Within HSE06, ThTi2O6 (C2/c) is found to have a theoretical least direct gap of 5.06 eV and a theoretical band gap with spin-orbit coupling of 4.87 eV.
BiSbTe3 (R3m) was studied in HSE06, where its theoretical least direct gap equals 0.64 eV.
Within r²SCAN+rVV10, Mg4ZnTe5 (R3m) is found to have a theoretical least direct gap of 2.10 eV.
monoclinic indium niobate was studied in HSE06, where its theoretical least direct gap equals 5.02 eV, its theoretical band gap with spin-orbit coupling equals 4.86 eV, its density equals 6.26 g/cm³ and its energy above competing phases equals -43 meV/atom.
Within HSE06, B2BaO6Sn (#148) is found to have a theoretical least direct gap of 6.00 eV and a theoretical band gap with spin-orbit coupling of 5.72 eV.
Within HSE06, ilmenite-type zinc metatitanate is found to have a theoretical least direct gap of 4.88 eV, a density of 5.19 g/cm³ and an energy above competing phases of 25 meV/atom. In the lab, it shows a band gap of 3.1 eV and a density of 5.12 g/cm³ (298 K).
Within r²SCAN0, Ca3Ga4O9 (#35) is found to have a theoretical least direct gap of 5.63 eV, a density of 4.29 g/cm³ and an energy above competing phases of -3 meV/atom.
N3NaSi2 (#36) was studied in HSE06, where its theoretical least direct gap equals 5.89 eV.
Within HSE06, chalcopyrite copper aluminum telluride is found to have a theoretical least direct gap of 2.26 eV. When CuAlTe2 (I-42d) is measured, the band gap is 2.06 eV.
TcAlSi (I4mm) was studied in r²SCAN, where its theoretical least direct gap equals 1.32 eV.
As4BeSi2Zn (#82) was studied in HSE06, where its theoretical least direct gap equals 1.77 eV, its density equals 4.42 g/cm³ and its energy above competing phases equals 13 meV/atom.
Within HSE06, Mg3MnS4 (P-43m) is found to have a theoretical least direct gap of 3.99 eV.